According to optB86b-vdW, MgHgSeTe (R3m, no. 160) (remark: doubtful: it includes the strain energy of another functional's geometry) has an energy of formation of -0.5 eV per atom.
At the LDA level, SrGe<sub>2</sub>O<sub>5</sub> (P-1, no. 2) (remark: doubtful: it includes the strain energy of another functional's geometry) shows an energy of formation of -2.4 eV per atom.
According to PBEsol, Sr<sub>2</sub>TiPbO<sub>6</sub> (P4/mmm, no. 123) has a mean electron mass of 0.21 electron masses.
At the PBEsol level, NaSn<sub>3</sub> (Pm-3m, no. 221) shows a lowest optical phonon at the zone centre (negative if imaginary) of 57.20 cm⁻¹.
At the r2SCAN level, Ti<sub>3</sub>V<sub>3</sub>Al<sub>2</sub>C<sub>4</sub> (P-3m1, no. 164) shows a volume of 12 Å³ per atom.
At the PET-OMat-S (machine-learned potential) level, MgCu3O4 (Amm2) shows a volume of 12 Å³ per atom.
At the PBEsol level, LaPdIn2 (Cmmm) shows an energy of formation of -0.6 eV per atom.
At the PBE+D4 level, InAl<sub>2</sub>N<sub>3</sub> (Cm, no. 8) (+1.2% biaxial strain in the (010) plane) shows a calculated smallest direct gap of 1.630 eV.
According to MEAM (force field), L12 MnNi<sub>3</sub> (+1% uniaxial strain along [111]) has an energy relative to the unstrained cell of 0.825 meV/atom and a uniaxial stress, positive in tension of 2.337 GPa.
According to WC, GdY<sub>2</sub>N<sub>3</sub> (P-3m1, no. 164) has a net moment of 1.2 μB per atom.
At the MACE-MPA-0 (machine-learned potential) level, Ni<sub>6</sub>BGa<sub>2</sub> (P-62m, no. 189) shows a lowest optical phonon at the zone centre (negative if imaginary) of 88.09 cm⁻¹.
According to PBE, ordered Zr<sub>0.25</sub>Ti<sub>0.75</sub>O<sub>2</sub> (P1, no. 1) has a volume of 11 Å³ per atom.
According to MACE-MPA-0 (machine-learned potential), LiCoF4 (P21/c) (-1% uniaxial strain along [100]) (remark: not the ground state) has a lowest optical phonon at the zone centre (negative if imaginary) of 74.89 cm⁻¹.
At the r2SCAN level, WSe3 (P4/nmm) (remark: doubtful: it includes the strain energy of another functional's geometry) shows an energy relative to the P4/ncc structure of 281.2 meV/atom.
At the r²SCAN+D3(BJ) level, KBe<sub>2</sub>BO<sub>3</sub>F<sub>2</sub> (R32, no. 155) shows an energy of formation of -3.0 eV per atom.
At the PBE level, TaN (P-6m2, no. 187) (on the lattice of MoN) shows a density of states within about 0.2 eV of the Fermi level of 0.033 states/eV per atom.
At the PBE+D3(BJ) level, ordered In<sub>0.5</sub>Ga<sub>0.5</sub>Se (R3m, no. 160) shows a bulk modulus of 29 GPa.
At the r2SCAN level, ordered Hf<sub>0.25</sub>Zr<sub>0.75</sub>O<sub>2</sub> (Pmm2, no. 25) (+2.4% biaxial strain in the (100) plane) (remark: doubtful) shows a hole mass (harmonic mean over directions) of 1.323 m_e.
At the PBEsol level, orthorhombic BaTiO<sub>3</sub> (-2.4% biaxial strain in the (001) plane) (remark: without LO-TO splitting) shows a top optical phonon of 548 cm⁻¹. As measured, unstrained BaTiO3 (Amm2) has a highest zone-centre phonon of 532 cm⁻¹ (Raman scattering).
At the PBEsol level, Hf<sub>3</sub>SiO<sub>8</sub> (P2/m, no. 10) shows a hole mass (harmonic mean over directions) of 1.956 m_e.
At the r2SCAN level, YBa<sub>2</sub>NbO<sub>6</sub> (P4/mmm, no. 123) shows an energy of formation of -3.3 eV per atom.
At the SevenNet-l3i5 (machine-learned potential) level, LuPd<sub>4</sub>P<sub>2</sub> (P4<sub>2</sub>/mnm, no. 136) shows a shear modulus (Hill average) of 23.35 GPa, a Young's modulus (Hill average) of 66.02 GPa, an elastic constant C11 of 164.7 GPa, an elastic constant C12 of 127.6 GPa, an elastic constant C13 of 110.0 GPa and an elastic constant C33 of 141.0 GPa.
According to PBE+D3, Al<sub>3</sub>AsSb<sub>2</sub> (I-4m2, no. 119) has an energy of formation of -0.3 eV per atom.
According to PBEsol, SbCoS<sub>3</sub> (P4mm, no. 99) has a density of states within about 0.2 eV of the Fermi level of 0.746 states/eV per atom.